{"formula": "CuNbO3(CO2)", "sg": "P21", "xc": "r2SCAN+rVV10", "ρ [g/cc]": 3.72, "formation energy ΔE_cp relative to the most competing phases [meV per atom]": 151, "cohesive energy [eV per atom]": 5.87}
{"formula": "KSbTeO6", "sg": "P312", "xc": "r2SCAN+rVV10", "rigidity modulus [GPa]": 31.8, "Young modulus [GPa]": 81.5}
{"formula": "monoclinic triphosphorus pentanitride", "sg": "P2_1/c, monoclinic", "xc": "r2SCAN", "ΔE_f [eV per atom]": -0.40, "measured": "P3N5 (phase not stated): formation enthalpy = -71.4 kcal/mol, or -0.387 eV/atom (298 K)"}
{"formula": "monoclinic CuHgFeS3", "sg": "C2, monoclinic", "xc": "r2SCAN", "incompressibility [GPa]": 72}
{"formula": "tetragonal Ti2NbO5", "sg": "P4/mmm, tetragonal", "xc": "r2SCAN+U", "average volume per atom [Å3/atom]": 13.0}
{"formula": "tetragonal V3Rh2", "sg": "I4/mmm, tetragonal", "xc": "r2SCAN", "incompressibility [GPa]": 190}
{"formula": "TaO2", "sg": "P21/c", "xc": "r2SCAN", "calculated minimum vertical gap between the valence and conduction bands [eV]": 0.70, "measured": "TaO2 (P42/mnm): band gap = 0.3 eV (film, spectroscopic ellipsometry)"}
{"formula": "tetragonal SrCrN2", "sg": "I-42d, tetragonal", "xc": "r2SCAN", "maximum local magnetic moment [μB]": 1.66, "μ_0M_s [T]": 0.41, "abs((N_↑ − N_↓)/(N_↑ + N_↓)) at E_F [%]": 100, "energy of the lowest non-ferromagnetic order relative to the ferromagnetic state [meV per magnetic atom]": 50.8}